DFT results

We ran DFT-r2SCAN on Lu2Y2AgAu3 (P-4m2, No. 115) and found that its density is 11.37 g/cm³, its energy above competing phases is 21 meV/atom, its cohesive energy is 4.52 eV/atom and its states at Fermi level is 0.51 per eV per atom.
We ran r2SCAN+U on 9R-BaMnO3 (R-3m) and found that its net magnetic moment is 0.00 μB/atom.
When CsPbSb (Imm2, No. 44) is calculated with r2SCAN+rVV10, the Debye mean of the sound speeds is 1.30 km/s, the highest sound speed in any direction is 2.18 km/s, the lowest sound speed in any direction is 1.01 km/s, the acoustic impedance of a polycrystal is 12.6 MRayl and the least lattice thermal conductivity at 300 K by Cahill's model is 0.20 W/(m K).
When Ca2FeMoO6 (P21/c) is calculated with DFT-PBE, the volume is 11.7 Å³/atom. Experiment gives it a volume of 11.52 Å³/atom (diffraction).
When WRu2B (Cmcm) is calculated with DFT-r2SCAN, the density is 13.64 g/cm³, the energy above competing phases is 8 meV/atom, the cohesive energy is 6.89 eV/atom and the states at Fermi level is 0.79 per eV per atom.
When CsTaSe3 (Cmc21, No. 36) is calculated with r2SCAN+rVV10, the volume is 30.2 Å³/atom.
We ran PBEsol+DMFT at 600 K on PdF2 (I41/amd, No. 141) (double counting: following, kelvin: 600) and found that its magnetic ions' share of the states at the poorer edge of the gap by DMFT, taken as 0 if there is no gap or a wide band sets it is 78 %.
When Bi4FeS7 (C2/m, No. 12) is calculated with DFT-r2SCAN, the formation energy is -0.42 eV/atom.
When NbVF6 (P-1, No. 2) is calculated with r2SCAN+U fit to orders, the spin-wave stiffness by the fit to orders is 33 meV Å².
We ran HSE06+D3 on BiZnO2Cl (P21/m, No. 11) and found that its calculated least direct gap is 5.13 eV, its density is 6.51 g/cm³ and its energy above competing phases is 73 meV/atom.
We ran r2SCAN+rVV10 on La2O2Cl (P4/nmm, No. 129) and found that its density is 5.17 g/cm³, its energy above competing phases is 25 meV/atom, its cohesive energy is 6.47 eV/atom and its states at Fermi level is 0.23 per eV per atom.
When Lu2CoSi3 (P6/mmm, No. 191) is calculated with DFT-r2SCAN, the shear modulus is 78 GPa and the Young's modulus is 191 GPa.
When ScPt (Pnma, No. 62) is calculated with DFT-r2SCAN, the net magnetic moment is 0.00 μB/atom.
When KBaUTe3 (C2/m, No. 12) is calculated with DFT-PBE, the formation energy is -1.14 eV/atom.
We ran DFT-r2SCAN on EuMnSi (P63/mmc, No. 194) and found that its volume is 22.4 Å³/atom.
We ran DFT-r2SCAN on NaPdAs (I4/mmm, No. 139) and found that its density is 5.56 g/cm³, its cohesive energy is 3.21 eV/atom and its states at Fermi level is 0.304 per eV per atom.
We ran r2SCAN+rVV10 on Hg3TeBr6 (P1, No. 1) and found that its density is 5.96 g/cm³ and its cohesive energy is 1.82 eV/atom.
When SnTaO2F3 (P21/m, No. 11) (NSP calculation) is calculated with r2SCAN+rVV10, the formation energy is -2.84 eV/atom.
When antifluorite Rb2S (Fm-3m, No. 225) is calculated with DFT-r2SCAN, the volume is 39.1 Å³/atom. In the lab, it shows a volume of 37.31 Å³/atom (diffraction).
We ran r2SCAN+U on K2FeVF6 (I4/mmm, No. 139) and found that its volume is 14.1 Å³/atom.
We ran PBE+U on MnO (Pmn21, No. 31) and found that its density is 4.05 g/cm³. As measured, MnO (manganosite, cubic, Fm-3m) has a density of 5.37 g/cm³.
We ran DFT-r2SCAN on NaSr2LaSe4 (I4/mmm, No. 139) and found that its volume is 29.7 Å³/atom.
When Rb4MgI6 (Im-3m, No. 229) is calculated with r2SCAN+rVV10, the net magnetic moment is 0.00 μB/atom.
When AlSbOF4 (Cc, No. 9) is calculated with DFT-HSE06, the calculated band gap is 4.59 eV.
We ran DFT-PBE on NaReSiN4 (I-4, No. 82) and found that its formation energy is -0.40 eV/atom.
When beta-Hg2MoO4 (P21/c, No. 14) is calculated with r2SCAN+rVV10, the density is 7.67 g/cm³, the energy above competing phases is 20 meV/atom and the cohesive energy is 4.08 eV/atom.
We ran r2SCAN+rVV10 on NaH2P3O6F6 (P1, No. 1) and found that its calculated least direct gap is 6.60 eV.
When Ca2BN2F (Immm, No. 71) is calculated with DFT-r2SCAN, the formation energy is -2.03 eV/atom.
When Na2TiTeO6 (P-31c, No. 163) is calculated with DFT-r2SCAN, the volume is 12.5 Å³/atom.
We ran DFT-r2SCAN on Mn(SeO3)2 (P21/c, No. 14) and found that its formation energy is -1.20 eV/atom.
We ran r2SCAN+U on BeNi2F9 (P1, No. 1) (remark: the magnetic order is undecided) and found that its largest atomic moment is 2.21 μB, its magnetisation is 0.28 T and its lead of parallel spins over the best other order is 0.0 meV per magnetic atom.
We ran r2SCAN+U on CoO (P63/mmc, No. 194) and found that its spin polarisation of a current along its best direction is 0.0 %, its largest altermagnetic splitting is 0.00 eV and its mean altermagnetic splitting is 0.000 eV.